Simulation summary

compound	space group	case	method	calculated minimum direct band gap [eV]	measured
MgZn2WN4	I-42m	-	PBEsol	2.240	-
wolframite-type gallium tantalate	P2/c	-	vdW-DF-cx	3.740	-
KTlO	C2/m	-0.8% [100] uniaxial strain	GW (G0W0 from HSE06)	2.981	-
SrBi2SnO6	R3	(10-10) biaxial strain, ε = -1.6%	PBEsol	2.917	-
C22H14N2	P21/c	at 4 GPa	TASK	2.416	-
C40H42	P-1	at 1 GPa	DD-RSH-CAM	3.101	C40H42 (P-1): optical gap 2.47 eV (film, optical absorption onset)
LaInGeN2O2	P3m1	fixed LaYGeN2O2 cell	DD-RSH-CAM	2.310	-
C8H12O4	P-1	-	DD-RSH-CAM	8.113	-
CsPbBr3	P4/mbm	-	HSE06	2.517	-
Cs4WO5	I4	-	DD-PBE0	5.586	-
AlGa2N3	P-3m1	-	HSE06	3.055	AlGa2N3 (alloy, P63mc): band gap 4.09 eV (film, photoluminescence peak)
ordered HgTe0.5S0.5	P1	+1.2% [100] uniaxial strain	GW (G0W0 from r2SCAN)	1.454	-